DFT results

Crystal & Space group & Case & Functional & Remark & Result & experiment \\
\hline
Cl5 Er1 Rb2 & Pnma, No. 62 & - & r²SCAN+rVV10 & - & self-trapped hole level depth 2.97 eV; self-trapping energy for holes 1.15 eV; hole polaron migration barrier 0.253 eV & - \\
Sc5AsS4 & Immm & - & r²SCAN+rVV10 & - & E$_{f}$ -2.05 eV atom⁻¹ & - \\
monoclinic Ba$_{2}$BiTaO$_{6}$ & - & - & r²SCAN+rVV10 & - & total magnetic moment per atom 0.00 μ_B/atom & - \\
Ba1 Mo1 O3 & P4/mmm, No. 123 & - & r²SCAN+U & - & calculated energy gap 0.00 eV & - \\
Cu1 S1 Sb1 & Pnma, No. 62 & - & r²SCAN+rVV10 & - & compression modulus 67 GPa & - \\
RbGeI3 & Pm-3m & - & G0W0 from r²SCAN (with r²SCAN's spin-orbit coupling added) & - & calculated lowest direct G₀W₀ quasiparticle gap including SOC 0.65 eV; calculated direct QP gap minus fundamental QP gap (G_0W_0, SOC included) 0.00 eV & - \\
Dy2 In1 Si2 & Pbam, No. 55 & - & r2SCAN & - & shear modulus μ 47 GPa; elastic modulus 118 GPa & - \\
ReB2-type manganese diboride & - & - & r2SCAN & - & compression modulus 261 GPa & MnB2 (P6/mmm): bulk modulus = 169.9 GPa (powder, X-ray diffraction in a diamond anvil cell) \\
Ca35 N12 Te18 W1 & P1, No. 1 & - & r²SCAN+rVV10 & - & E$_{f}$ -1.50 eV atom⁻¹ & - \\
B2 ZrZn & - & (110) surface & r2SCAN & on (110), next to Zr, at a higher saddle than the lowest, with the bond at 0.89 Å & r2SCAN TS energy for H$_{2}$ dissociation relative to the gas-phase molecule and clean surface -0.23 eV & - \\
gallium germanium telluride & R$\bar{3}$m, No. 166 & - & optB88-vdW & - & E$_{f}$ -0.23 eV atom⁻¹ & - \\
Cu2 S1 Sn1 Te3 Zn1 & Cm, No. 8 & - & r²SCAN+rVV10 & - & shear modulus μ 25 GPa; elastic modulus 67 GPa & - \\